Calculated properties

Compound & Space group & Case & Method & Remark & Average volume per atom [A^3/atom] & experiment \\
\hline
Ba4PtNi & C2/m & - & BEEF-vdW & - & 45.7 & - \\
ZrNb2ReS8 & P3m1 & - & GFN1-xTB (tight binding) & doubtful: it relaxed to a cell whose proportions differ from the given one's by over 8% & 18.0 & - \\
LaIrFeB2 & I-4m2 & - & hybrid DFT (HSE06) & - & 14.7 & - \\
ordered Mg$_{0.25}$Cd$_{0.75}$S$_{0.5}$Se$_{0.5}$ & R3m & +2% biaxial strain in the (0001) plane & DFT (r2SCAN) & - & 21.5 & - \\
Ti$_5$Zn$_3$ & Cmmm & - & DFT (r2SCAN) & - & 15.7 & - \\
ordered BaRu$_2$As$_{1.5}$P$_{0.5}$ & Amm2 & - & SevenNet-l3i5 (machine-learned potential) & - & 21.6 & - \\
CoPt$_6$In & P4/mmm & -0.5% biaxial strain in the (001) plane & DFT (r2SCAN) & not the ground state & 15.3 & - \\
Cu$_2$RhI$_6$ & R$\bar{3}$ & - & r²SCAN+D3(BJ) & - & 29.4 & - \\
MnN$_2$Se$_2$ & P$\bar{3}$m1 & -1.5% biaxial strain in the (0001) plane & rev-vdW-DF2 & - & 20.1 & - \\
ordered Cs$_{0.5}$Rb$_{0.5}$CuH$_2$ & F$\bar{4}$3m & - & PET-OMat-S (machine-learned potential) & - & 15.8 & - \\
LuNdO$_2$ & R$\bar{3}$m & - & SevenNet-0 (machine-learned potential) & - & 14.5 & - \\
Au$_2$CdSiS$_3$Te & Cm & - & hybrid DFT (HSE06) & - & 24.4 & - \\
Cs3AsO4 & Imm2 & - & DFT (PBEsol) & - & 23.5 & Cs3AsO4 (Pnma): volume = 23.30 Å³/atom (diffraction) \\
ZrGe2Si3N8 & Pm & - & DFT (r2SCAN) & - & 12.1 & - \\
Sc$_5$Ag$_4$In & P4/mmm & +2.25% biaxial strain in the (001) plane & vdW-DF3-opt1 & - & 20.1 & - \\
ordered Pb$_2$SnSe$_{2.5}$Te$_{0.5}$ & P3m1 & at 8 GPa & optB88-vdW & - & 27.0 & - \\